CsRb$_{2}$InBr$_{2}$Cl$_{2}$ (P2/m) | PET-OMat-S (machine-learned potential) | polycrystalline shear modulus in the Voigt-Reuss-Hill approximation 6.00 GPa | isotropic Young's modulus in the Voigt–Reuss–Hill (VRH) scheme 15.60 GPa | max. Γ phonon freq. (computed cell) 116.5 cm⁻¹ | Poisson's ratio ν$_{H}$ in the Hill approximation 0.299 | speed of sound (longitudinal, polycrystalline) 2.534 km s⁻¹ | polycrystalline transverse sound velocity 1.356 km s⁻¹
SnPb$_{2}$O$_{6}$ (C2/m) | SevenNet-l3i5 (machine-learned potential) | polycrystalline shear modulus in the Voigt-Reuss-Hill approximation 30.53 GPa | isotropic Young's modulus in the Voigt–Reuss–Hill (VRH) scheme 81.54 GPa | max. Γ phonon freq. (computed cell) 629.0 cm⁻¹ | mixing energy relative to PbO$_{2}$ and SnO$_{2}$ in the C2/m structure 9.196 meV atom⁻¹ | Poisson's ratio ν$_{H}$ in the Hill approximation 0.336 | speed of sound (longitudinal, polycrystalline) 3.933 km s⁻¹
Ag$_{3}$CuNi$_{2}$Sn$_{2}$ (Amm2) | SevenNet-0 (machine-learned potential) | polycrystalline shear modulus in the Voigt-Reuss-Hill approximation 16.68 GPa | isotropic Young's modulus in the Voigt–Reuss–Hill (VRH) scheme 47.07 GPa | Poisson's ratio ν$_{H}$ in the Hill approximation 0.410 | speed of sound (longitudinal, polycrystalline) 3.425 km s⁻¹ | polycrystalline transverse sound velocity 1.335 km s⁻¹ | Debye temperature from elastic constants 177.2 K
KNa$_{2}$TlCl$_{4}$ (P2/m) | PET-OMat-S+D3(BJ) (machine-learned potential) | polycrystalline shear modulus in the Voigt-Reuss-Hill approximation 11.53 GPa | isotropic Young's modulus in the Voigt–Reuss–Hill (VRH) scheme 29.63 GPa | Poisson's ratio ν$_{H}$ in the Hill approximation 0.285 | speed of sound (longitudinal, polycrystalline) 3.370 km s⁻¹ | polycrystalline transverse sound velocity 1.847 km s⁻¹ | Debye temperature from elastic constants 205.7 K
MgAg2GeS4 (P-42m) | DFT-PBEsol | polycrystalline shear modulus in the Voigt-Reuss-Hill approximation 17.99 GPa | isotropic Young's modulus in the Voigt–Reuss–Hill (VRH) scheme 49.41 GPa | single-crystal elastic constant C11 79.53 GPa | single-crystal elastic constant C12 58.55 GPa | single-crystal elastic constant C13 56.78 GPa
Ti$_{2}$ZrMoN$_{4}$ (P$\bar{6}$m2) | PET-OMAD-S (machine-learned potential) | polycrystalline shear modulus in the Voigt-Reuss-Hill approximation 143.8 GPa | isotropic Young's modulus in the Voigt–Reuss–Hill (VRH) scheme 366.0 GPa | single-crystal elastic constant C11 445.7 GPa | single-crystal elastic constant C12 131.2 GPa | single-crystal elastic constant C13 183.5 GPa | single-crystal elastic constant C33 550.6 GPa
Sc$_{2}$AlN$_{3}$ (Pmmm) | DFT-PBEsol | polycrystalline shear modulus in the Voigt-Reuss-Hill approximation 167.5 GPa | isotropic Young's modulus in the Voigt–Reuss–Hill (VRH) scheme 401.4 GPa | Poisson's ratio ν$_{H}$ in the Hill approximation 0.198 | speed of sound (longitudinal, polycrystalline) 10.24 km s⁻¹ | polycrystalline transverse sound velocity 6.279 km s⁻¹
ZrRhPtPd (Pmmm) | MACE-MPA-0 (machine-learned potential) | polycrystalline shear modulus in the Voigt-Reuss-Hill approximation 105.3 GPa | isotropic Young's modulus in the Voigt–Reuss–Hill (VRH) scheme 271.0 GPa | Poisson's ratio ν$_{H}$ in the Hill approximation 0.286 | speed of sound (longitudinal, polycrystalline) 5.274 km s⁻¹ | polycrystalline transverse sound velocity 2.885 km s⁻¹ | Debye temperature from elastic constants 378.1 K
Ta2Nb2CN3 (Pmm2) | PET-OMat-S (machine-learned potential) | polycrystalline shear modulus in the Voigt-Reuss-Hill approximation 199.9 GPa | isotropic Young's modulus in the Voigt–Reuss–Hill (VRH) scheme 494.6 GPa | Poisson's ratio ν$_{H}$ in the Hill approximation 0.237 | speed of sound (longitudinal, polycrystalline) 7.200 km s⁻¹ | polycrystalline transverse sound velocity 4.229 km s⁻¹ | Debye temperature from elastic constants 624.3 K
Zn$_{3}$InAlS$_{6}$ (R3m) | rVV10 | polycrystalline shear modulus in the Voigt-Reuss-Hill approximation 21.11 GPa | isotropic Young's modulus in the Voigt–Reuss–Hill (VRH) scheme 56.70 GPa | single-crystal elastic constant C11 97.05 GPa | single-crystal elastic constant C12 48.31 GPa | single-crystal elastic constant C13 35.31 GPa | single-crystal elastic constant C33 110.1 GPa
Na4H2O2BrCl (Pm) | DFT-PBEsol | polycrystalline shear modulus in the Voigt-Reuss-Hill approximation 10.48 GPa | isotropic Young's modulus in the Voigt–Reuss–Hill (VRH) scheme 27.80 GPa | max. Γ phonon freq. (computed cell) 3623 cm⁻¹ | mixing energy relative to Na$_{2}$HOCl and Na$_{2}$HOBr in the P21/m structure 2.735 meV atom⁻¹ | Poisson's ratio ν$_{H}$ in the Hill approximation 0.326 | speed of sound (longitudinal, polycrystalline) 4.003 km s⁻¹
Hf$_{4}$RhZn (P4/mmm) | PET-MAD-S 1.6 (machine-learned potential) | polycrystalline shear modulus in the Voigt-Reuss-Hill approximation 47.69 GPa | isotropic Young's modulus in the Voigt–Reuss–Hill (VRH) scheme 126.2 GPa | single-crystal elastic constant C11 171.2 GPa | single-crystal elastic constant C12 85.78 GPa | single-crystal elastic constant C13 104.2 GPa | single-crystal elastic constant C33 142.6 GPa
ZrSn$_{3}$S$_{7}$Se (R3m) | PET-OMat-S (machine-learned potential) | polycrystalline shear modulus in the Voigt-Reuss-Hill approximation 20.73 GPa | isotropic Young's modulus in the Voigt–Reuss–Hill (VRH) scheme 51.81 GPa | single-crystal elastic constant C11 66.49 GPa | single-crystal elastic constant C12 19.87 GPa | single-crystal elastic constant C13 16.07 GPa | single-crystal elastic constant C33 73.11 GPa
MgNbIrZn (F$\bar{4}$3m) | DFT-PBEsol | polycrystalline shear modulus in the Voigt-Reuss-Hill approximation 60.07 GPa | isotropic Young's modulus in the Voigt–Reuss–Hill (VRH) scheme 161.1 GPa | single-crystal elastic constant C11 205.4 GPa | single-crystal elastic constant C12 150.8 GPa | single-crystal elastic constant C44 101.1 GPa | Poisson's ratio ν$_{H}$ in the Hill approximation 0.341
Ba2Hg3Ga (Pmm2) | DFT (r2SCAN) | polycrystalline shear modulus in the Voigt-Reuss-Hill approximation 11.62 GPa | isotropic Young's modulus in the Voigt–Reuss–Hill (VRH) scheme 30.95 GPa | Poisson's ratio ν$_{H}$ in the Hill approximation 0.332 | speed of sound (longitudinal, polycrystalline) 2.344 km s⁻¹ | polycrystalline transverse sound velocity 1.177 km s⁻¹ | Debye temperature from elastic constants 124.8 K
Zr$_{3}$IrZnNiAl$_{3}$ (P$\bar{6}$) | PET-OMat-S (machine-learned potential) (remark: doubtful: it relaxed to a cell whose proportions differ from the given one's by over 8%) | polycrystalline shear modulus in the Voigt-Reuss-Hill approximation 50.35 GPa | isotropic Young's modulus in the Voigt–Reuss–Hill (VRH) scheme 133.4 GPa | single-crystal elastic constant C11 199.6 GPa | single-crystal elastic constant C12 60.81 GPa | single-crystal elastic constant C13 119.9 GPa | single-crystal elastic constant C33 139.0 GPa
Nb$_{4}$AlSiC$_{2}$ (P$\bar{6}$m2) | MACE-MPA-0 (machine-learned potential) | polycrystalline shear modulus in the Voigt-Reuss-Hill approximation 88.69 GPa | isotropic Young's modulus in the Voigt–Reuss–Hill (VRH) scheme 227.4 GPa | single-crystal elastic constant C11 274.8 GPa | single-crystal elastic constant C12 120.0 GPa | single-crystal elastic constant C13 127.6 GPa | single-crystal elastic constant C33 263.0 GPa
HgSnS (P3m1) | DFT-PBEsol | polycrystalline shear modulus in the Voigt-Reuss-Hill approximation 10.76 GPa | isotropic Young's modulus in the Voigt–Reuss–Hill (VRH) scheme 28.34 GPa | single-crystal elastic constant C11 42.16 GPa | single-crystal elastic constant C12 7.62 GPa | single-crystal elastic constant C13 24.93 GPa | single-crystal elastic constant C33 39.56 GPa
SrAlGaS2Se2 (Ama2) | PET-OMat-S (machine-learned potential) | polycrystalline shear modulus in the Voigt-Reuss-Hill approximation 18.61 GPa | isotropic Young's modulus in the Voigt–Reuss–Hill (VRH) scheme 46.73 GPa | max. Γ phonon freq. (computed cell) 432.0 cm⁻¹ | mixing energy relative to SrGa$_{2}$S$_{2}$Se$_{2}$ and SrAl$_{2}$S$_{2}$Se$_{2}$ in the Cccm structure 0.687 meV atom⁻¹ | Poisson's ratio ν$_{H}$ in the Hill approximation 0.255 | speed of sound (longitudinal, polycrystalline) 3.915 km s⁻¹
InGa$_{3}$Sb$_{4}$ (P$\bar{4}$m2) | PET-MAD-S 1.6 (machine-learned potential) | polycrystalline shear modulus in the Voigt-Reuss-Hill approximation 26.01 GPa | isotropic Young's modulus in the Voigt–Reuss–Hill (VRH) scheme 65.68 GPa | single-crystal elastic constant C11 85.44 GPa | single-crystal elastic constant C12 17.57 GPa | single-crystal elastic constant C13 34.71 GPa | single-crystal elastic constant C33 70.33 GPa
Ca2GeTe3 (P-3m1) | DFT-PBEsol | polycrystalline shear modulus in the Voigt-Reuss-Hill approximation 28.00 GPa | isotropic Young's modulus in the Voigt–Reuss–Hill (VRH) scheme 69.51 GPa | single-crystal elastic constant C11 78.90 GPa | single-crystal elastic constant C12 20.47 GPa | single-crystal elastic constant C13 32.93 GPa
AlScIn$_{2}$N$_{4}$ (P2/m) | PET-OMAD-S (machine-learned potential) | polycrystalline shear modulus in the Voigt-Reuss-Hill approximation 107.8 GPa | isotropic Young's modulus in the Voigt–Reuss–Hill (VRH) scheme 274.6 GPa | Poisson's ratio ν$_{H}$ in the Hill approximation 0.274 | speed of sound (longitudinal, polycrystalline) 7.217 km s⁻¹ | polycrystalline transverse sound velocity 4.029 km s⁻¹ | Debye temperature from elastic constants 597.3 K
HfZr$_{2}$Zn$_{3}$ (P4/mmm) | PET-OMat-S (machine-learned potential) | polycrystalline shear modulus in the Voigt-Reuss-Hill approximation 39.56 GPa | isotropic Young's modulus in the Voigt–Reuss–Hill (VRH) scheme 105.7 GPa | single-crystal elastic constant C11 130.3 GPa | single-crystal elastic constant C12 96.62 GPa | single-crystal elastic constant C13 96.27 GPa | single-crystal elastic constant C33 131.1 GPa
Mg2ScGe (P4/mmm) | PET-OMat-S (machine-learned potential) | polycrystalline shear modulus in the Voigt-Reuss-Hill approximation 43.66 GPa | isotropic Young's modulus in the Voigt–Reuss–Hill (VRH) scheme 105.0 GPa | single-crystal elastic constant C11 111.5 GPa | single-crystal elastic constant C12 43.89 GPa | single-crystal elastic constant C13 29.39 GPa | single-crystal elastic constant C33 102.9 GPa
InGa$_{5}$As$_{6}$ (P31m) | DFT-PBEsol | polycrystalline shear modulus in the Voigt-Reuss-Hill approximation 38.83 GPa | isotropic Young's modulus in the Voigt–Reuss–Hill (VRH) scheme 97.54 GPa | single-crystal elastic constant C11 123.6 GPa | single-crystal elastic constant C12 44.44 GPa | single-crystal elastic constant C13 29.80 GPa
Sr9Te2Se (C2/m) | MACE-MPA-0 (machine-learned potential) | polycrystalline shear modulus in the Voigt-Reuss-Hill approximation 8.78 GPa | isotropic Young's modulus in the Voigt–Reuss–Hill (VRH) scheme 22.30 GPa | Poisson's ratio ν$_{H}$ in the Hill approximation 0.270 | speed of sound (longitudinal, polycrystalline) 2.915 km s⁻¹ | polycrystalline transverse sound velocity 1.637 km s⁻¹ | Debye temperature from elastic constants 149.8 K
BeZn3S2Te2 (Amm2) | PET-OMat-S+D3(BJ) (machine-learned potential) | polycrystalline shear modulus in the Voigt-Reuss-Hill approximation 30.83 GPa | isotropic Young's modulus in the Voigt–Reuss–Hill (VRH) scheme 79.21 GPa | max. Γ phonon freq. (computed cell) 468.5 cm⁻¹ | Poisson's ratio ν$_{H}$ in the Hill approximation 0.285 | speed of sound (longitudinal, polycrystalline) 4.552 km s⁻¹ | polycrystalline transverse sound velocity 2.498 km s⁻¹
RaP2O6 (P-31m) | DFT-PBEsol | polycrystalline shear modulus in the Voigt-Reuss-Hill approximation 75.98 GPa | isotropic Young's modulus in the Voigt–Reuss–Hill (VRH) scheme 193.4 GPa | single-crystal elastic constant C11 324.1 GPa | single-crystal elastic constant C12 94.65 GPa | single-crystal elastic constant C13 57.39 GPa
RbAcSeTe (R3m) | PET-OMat-S (machine-learned potential) | polycrystalline shear modulus in the Voigt-Reuss-Hill approximation 14.64 GPa | isotropic Young's modulus in the Voigt–Reuss–Hill (VRH) scheme 36.70 GPa | single-crystal elastic constant C11 50.23 GPa | single-crystal elastic constant C12 15.11 GPa | single-crystal elastic constant C13 14.71 GPa | single-crystal elastic constant C33 36.24 GPa
Cs$_{2}$PdCuCl$_{6}$ (I4/mmm) | SevenNet-l3i5 (machine-learned potential) (remark: doubtful: the cell is unstable against strain in DFT) | polycrystalline shear modulus in the Voigt-Reuss-Hill approximation 7.26 GPa | isotropic Young's modulus in the Voigt–Reuss–Hill (VRH) scheme 18.80 GPa | single-crystal elastic constant C11 27.01 GPa | single-crystal elastic constant C12 9.93 GPa | single-crystal elastic constant C13 10.80 GPa | single-crystal elastic constant C33 20.59 GPa
ScInOSe$_{2}$ (P4/nmm) | SevenNet-l3i5 (machine-learned potential) | polycrystalline shear modulus in the Voigt-Reuss-Hill approximation 22.33 GPa | isotropic Young's modulus in the Voigt–Reuss–Hill (VRH) scheme 57.43 GPa | Poisson's ratio ν$_{H}$ in the Hill approximation 0.286 | speed of sound (longitudinal, polycrystalline) 3.770 km s⁻¹ | polycrystalline transverse sound velocity 2.063 km s⁻¹ | Debye temperature from elastic constants 247.8 K
tetragonal rutile SnO$_{2}$ | DFT-PBEsol | polycrystalline shear modulus in the Voigt-Reuss-Hill approximation 87.33 GPa | isotropic Young's modulus in the Voigt–Reuss–Hill (VRH) scheme 227.2 GPa | max. Γ phonon freq. (computed cell) 733.1 cm⁻¹ | Poisson's ratio ν$_{H}$ in the Hill approximation 0.301 | speed of sound (longitudinal, polycrystalline) 6.702 km s⁻¹ | polycrystalline transverse sound velocity 3.576 km s⁻¹ [measured: shear modulus = 101.8 GPa (rutile), Young's modulus = 236 GPa (298 K), Poisson's ratio = 0.29 (single crystal, Voigt-Reuss-Hill average of ultrasonic elastic constants), longitudinal speed of sound = 6.95 km/s (cassiterite), transverse speed of sound = 3.4 km/s (cassiterite)]